Calculated properties

Compound	Symmetry	Functional	Lattice constant a [Å]	Lattice constant b [Å]	Lattice constant c [Å]	Density [g/cm³]	Mean distance to the nearest neighbour [Å]	Mean spacing of the layers [Å]	expt.
α-silver difluoride	Pbca, no. 61	PBE+D3(BJ)	5.260	5.678	5.798	5.596	2.112	2.899	a = 5.568, b = 5.831, c = 5.101 Å (orthorhombic Pbca, single crystal, single-crystal X-ray diffraction, on the paper's own axes), density = 5.942 g/cm³ (orthorhombic)